According to r2SCAN meta-GGA, SrFe$_6$Sb (P4/nmm) has a V/N of 18.4 Å^3/atom.
At the r2SCAN meta-GGA level, WC-type tantalum arsenide shows a V/N of 17.4 Å^3/atom.
According to r²SCAN+rVV10, AgBi3 (P3m1) has a V/N of 30.9 Å^3/atom.
According to vdW-DF-cx, CdC$_2$Br$_2$ (P-3m1) has a V/N of 22.3 Å^3/atom.
According to r2SCAN meta-GGA, HfNb$_2$Fe$_6$Sn$_3$ (Immm) has a V/N of 15.1 Å^3/atom.
At the r2SCAN meta-GGA level, FeRh$_3$Al$_4$ (Im-3m) shows a V/N of 12.8 Å^3/atom.
When InVO4 (Cmcm) is measured, the volume is 13.53 Å³/atom (diffraction). At the r2SCAN meta-GGA level, InVO$_4$ (indium vanadate) (Pban) shows a V/N of 10.8 Å^3/atom.
At the r2SCAN meta-GGA level, Sr$_3$Zn$_2$O$_5$ (C2) shows a V/N of 15.4 Å^3/atom.
At the r²SCAN+rVV10 level, YTaF$_8$ (I2$_1$2$_1$2$_1$) shows a V/N of 12.5 Å^3/atom.
According to r2SCAN meta-GGA, La$_3$Hf$_4$N$_4$ (P-3m1) has a V/N of 17.6 Å^3/atom.
According to r²SCAN+rVV10, SnSe$_3$ (P1) has a V/N of 27.7 Å^3/atom.
According to r2SCAN meta-GGA, Mn$_3$As$_4$ (C2/m) has a V/N of 18.1 Å^3/atom.
At the r²SCAN+U level, Hf2MoO6 (P-1) shows a V/N of 11.2 Å^3/atom.
According to r2SCAN meta-GGA, TiMnSi$_2$ (Cmmm) (spin-paired calculation) has a V/N of 12.9 Å^3/atom.
According to r²SCAN+rVV10, TiO(NO3)2 (I-4) has a V/N of 13.0 Å^3/atom.
According to r²SCAN+U, Ca$_2$MoO$_4$ (Pbca) has a V/N of 13.2 Å^3/atom.